TaVSe5 (Pmm2) by DFT-PBE (remark: doubtful: the gap is so narrow that the bands may be inverted) -> mean electron effective mass 0.74 m_e
MoSeS (P-3m1), -1.6% biaxial strain in the (0001) plane by rev-vdW-DF2 -> mean electron effective mass 0.53 m_e
InGaAl3P5 (Imm2) by revPBE+D3(BJ) -> mean electron effective mass 0.38 m_e
InYAl4N6 (Cm) by DFT (LDA) -> mean electron effective mass 0.27 m_e
In2Si2O7 (Fd-3m) by DFT-r2SCAN -> mean electron effective mass 0.31 m_e
Al2TeSe (R3m) by PBE+D3(BJ) (remark: doubtful) -> mean electron effective mass 0.40 m_e
Sn2Ge2SSe3 (Pm) by rev-vdW-DF2 -> mean electron effective mass 0.28 m_e
rhombohedral double perovskite Ba2BiTaO6, (0001) in-plane biaxial strain of +1.6% by DFT-PBEsol -> mean electron effective mass 0.50 m_e
Au3TaS2Te2 (Cmm2), -2.4% biaxial strain in the (010) plane, other dimensions held by SCAN -> mean electron effective mass 0.26 m_e
CdHgZn3S5 (R3m) by WC -> mean electron effective mass 0.12 m_e
SnGeSeTe (P4mm) by DFT-PBE (remark: doubtful: the gap is so narrow that the bands may be inverted) -> mean electron effective mass 0.28 m_e
ScSi2NbO8 (I-4m2), -3.6% biaxial strain in the (110) plane by DFT-PBEsol -> mean electron effective mass 1.49 m_e
HfGeSi4N8 (I-4), uniaxially strained by +1% along [001] by DFT-PBE -> mean electron effective mass 0.55 m_e
Si3Ge2Sn (P3m1) by DFT-r2SCAN (remark: doubtful) -> mean electron effective mass 0.15 m_e
cadmium dichloride, 2D sheet by DFT (LDA) -> mean electron effective mass 0.44 m_e
Ni2ZrTiO6 (R3) by DFT-PBE -> mean electron effective mass 2.54 m_e
defect chalcopyrite cadmium selenogallate (I-4), +4.5% equibiaxial strain in (001), other strain components zero by DFT-PBEsol -> mean electron effective mass 0.13 m_e; vs experiment: unstrained CdGa2Se4 (I-4): electron mass = 0.14 m_e (single crystal, 13 K, analysis of measured exciton spectra)
InGaAl2Se6 (Cm), -1.2% biaxial strain in the (001) plane by DFT-r2SCAN -> mean electron effective mass 0.28 m_e
In2GeSiO7 (Cm), (001) in-plane biaxial strain of +1.2% by DFT-PBE -> mean electron effective mass 0.28 m_e
Pb2SnTiO6 (P4/mmm) by DFT (LDA) (remark: doubtful) -> mean electron effective mass 0.68 m_e
Ba3HfTi2O9 (Pmm2) by DFT-PBEsol -> mean electron effective mass 0.73 m_e
barium fluosilicate (P2/m) by DFT-PBE -> mean electron effective mass 0.58 m_e
CsNaGeAs2 (Ima2) by DFT (LDA) -> mean electron effective mass 0.17 m_e
β-trisilicon tetranitride, (11-20) in-plane biaxial strain of +2% by GFN1-xTB (tight binding) -> mean electron effective mass 1.37 m_e; vs experiment: Si3N4 (amorphous): electron mass = 0.5 m_e (film, approximate value)